Simulation summary

Within PBE+D3(BJ), a 2D sheet of WMoO4 (No. 8) (1-layer) is found to have a formation energy of -1.8 eV/atom.
Within r2SCAN, a (11-20)-oriented slab of CoPdNi (about 8 Å thick, with iron in place of the outermost palladium) is found to have a work function of 4.0 eV.
Within PBEsol, MoSiC2 (No. 156) is found to have a lattice constant a of 3.091 Å and a lattice constant c of 16.68 Å.
As substituting for P (8-fold site) in Sc3P2 (P4/m) (12.5% As) was studied in PBE, where its lattice constant a equals 10.14 Å, its lattice constant c equals 3.777 Å, its mean distance from the doped site to its 8 nearest neighbours equals 2.874 Å and its change in volume per atom equals 0.944 %.
Within r2SCAN, Nb substituting for Ti in GeTiO4 (Cmmm) (1 in 4) is found to have a theoretical widest gap near the Fermi level of 1.617 eV and a theoretical gap between filled and empty levels of 0.000 eV.
An As substitutional on Ga (next to 7 Ga) in Sn2GeGa5 (No. 156) (with 20% arsenic) was studied in PBEsol (remark: doubtful), where its change in volume per atom equals 0.025 %.
Within PBE, PtAuMg6 (No. 187) is found to have a volume of 19 Å³/atom.
The (11-20) surface of TiNb2MoN4 (P-6m2) (5.8 Å film) was studied in PBEsol (remark: doubtful: it includes the strain energy of another functional's geometry), where its surface energy equals 2.8 J/m2.
IrCo4 (No. 12) was studied in PET-OMat-S (machine-learned potential) (remark: without LO-TO splitting), where its highest zone-center phonon frequency equals 247 cm-1.
The (11-20) surface plane of GaAlAsSb (No. 160) (film 6.3 angstroms in thickness) was studied in r2SCAN, where its electron affinity equals 5.0 eV.
Hf3ZrSSe7 (No. 8) was studied in PBE, where its theoretical smallest direct gap equals 0.273 eV.
Within PET-OMat-S (machine-learned potential), the (001) surface plane of orthorhombic barium chloride (film 14.0 angstroms in thickness) is found to have a surface energy of 0.2 J/m2.
Within PBE+rVV10L, the (100) surface of TiMo (Cmmm) (4.8 Å film) is found to have a density of states within about 0.2 eV of the Fermi level of 1.390 states/eV per atom.
The (010) surface plane of gold(III) sulfide (Au2S3) (No. 43) (film 7.1 angstroms in thickness) was studied in PBE+D4 (remark: doubtful: it includes the strain energy of another functional's geometry), where its surface energy equals 0.7 J/m2.
Fe2Ni (No. 71) was studied in PBEsol, where its lattice constant a equals 2.493 Å, its lattice constant b equals 3.402 Å, its lattice constant c equals 7.788 Å, its density equals 8.567 g/cm³, its mean distance to the nearest neighbour equals 2.471 Å and its shortest distance between two atoms equals 2.471 Å.
A 2D sheet of MnBi2Te4 (No. 166) (1-layer) was studied in vdW-DF-cx, where its electron affinity equals 4.0 eV.
The (11-20) surface plane of O2-lithium cobalt oxide (No. 186) (film 5.6 angstroms in thickness) was studied in MACE-MPA-0 (machine-learned potential), where its surface energy equals 1.3 J/m2.
Measurements on CuZn (Pm-3m) find a formation enthalpy of -0.124 eV/atom. beta-brass (CuZn) (Pm-3m) was studied in PBE (remark: doubtful: it includes the strain energy of another functional's geometry), where its formation energy equals -0.1 eV/atom.
Measurements on SrTiO3 (Pm-3m) find a volume of 11.85 Å³/atom (diffraction). cubic strontium titanate was studied in SevenNet-0 (machine-learned potential), where its volume equals 12 Å³/atom.
In the lab, bulk BiTeCl (polar hexagonal layered, P63mc) shows a band gap of 0.7 eV (optical spectroscopy). A 2D sheet of bismuth tellurochloride (BiTeCl) (No. 186) (1-layer) was studied in LDA, where its theoretical smallest direct gap equals 1.721 eV.
The (11-20) surface plane of InGaPAs (No. 160) (film 4.1 angstroms in thickness) was studied in SCAN (remark: doubtful: it includes the strain energy of another functional's geometry), where its surface energy equals 0.5 J/m2.
The (111) surface plane of diruthenium phosphide (Ru2P) (No. 225) (film 15.8 angstroms in thickness) was studied in LDA, where its density of states within about 0.2 eV of the Fermi level equals 1.259 states/eV per atom.
The (11-20) surface of Pb2SSe (R-3m) (8.6 Å film) was studied in PBE, where its mean distance to the nearest neighbour equals 2.792 Å, its distance between the film's outermost nuclei equals 6.491 Å and its shortest distance between two atoms equals 2.752 Å.
The (10-10) surface plane of Pd5Ni (No. 164) (film 4.8 angstroms in thickness) was studied in PET-OMat-S (machine-learned potential), where its surface energy equals 1.5 J/m2.
Within r2SCAN, C substituting for N (next to 3 Al and 1 Sc) in ScAl2N3 (P63mc) (16.7% C) is found to have a lattice constant a of 3.241 Å, a lattice constant c of 15.89 Å, a mean distance from the doped site to its 4 nearest neighbours of 2.096 Å and a change in volume per atom of 3.122 %.
SnGeSeTe (No. 160) was studied in r2SCAN, where its theoretical widest gap near the Fermi level equals 0.266 eV and its theoretical gap between filled and empty levels equals 0.266 eV.
When MgSiN2 (Pna21) is measured, the band gap is 5.6 eV (X-ray emission and absorption). orthorhombic magnesium silicon nitride (No. 33) was studied in rSCAN, where its theoretical band gap equals 4.6 eV.
The (110) surface plane of rock-salt potassium hydride (film 4.0 angstroms in thickness) was studied in HSE06, where its ionization energy equals 4.2 eV.
A (110)-oriented slab of CuGaAl (about 8 Å thick, with silicon in place of the outermost aluminum) was studied in PBEsol, where its work function equals 4.7 eV.
The (11-20) surface plane of SrAl2Si2 (No. 164) (film 10.4 angstroms in thickness) was studied in WC (remark: doubtful: it includes the strain energy of another functional's geometry), where its surface energy equals 0.9 J/m2.
In the lab, NaNO2 (Imm2) shows an optical gap of 3.14 eV (single crystal, 298 K, approximate, optical absorption edge). Within PBEsol, NaNO2 (Imm2) is found to have a theoretical widest gap near the Fermi level of 2.390 eV and a theoretical gap between filled and empty levels of 2.390 eV.
Within optB88-vdW, neutral Bi on the Au site in Au2Bi (No. 227) (simulation box of 24 atoms) (remark: doubtful) is found to have a density of states within about 0.4 eV of the Fermi level of 0.362 states/eV per atom.